Computed values

trigonal Sm3Ga5SiO14 in P3, trigonal; r2SCAN; atomic volume: 12.1 Å³/atom
monoclinic Cs2Ge2Se5 in C2/c, monoclinic; r2SCAN+rVV10; calculated electronic band gap: 2.10 eV
L12 FeNi3; PBE; atomic volume: 11.1 Å³/atom [experiment: volume 11.14 Å³/atom (diffraction)]
orthorhombic AlGeP in Imm2, orthorhombic; HSE06 (remark: without LO-TO splitting); highest Γ-point phonon frequency: 436 cm^-1
triclinic ScAl3O6 in P1, triclinic; PBEsol; high-frequency dielectric constant ε_∞: 2.84; frequency of the lowest-lying optic mode at the zone centre: 134 cm^-1; highest optical phonon frequency for q → 0 including the nonanalytic term: 989 cm^-1
monoclinic LiAl(CN2)2 in C2/m, monoclinic; r2SCAN, of the electrons alone, at long wavelengths; real part of the refractive index: 1.853; birefringence: 0.583
chalcopyrite ZnSiSb2; r2SCAN+rVV10; max(⟨m_e*⟩, ⟨m_h*⟩): 0.27 m₀
trigonal KGaSbH in P3m1, trigonal, temperature: 300, bands: hse06, carriers: electrons, doping: 19; perturbation theory (r2SCAN); ion-clamped dielectric constant passed to AMSET: 8.0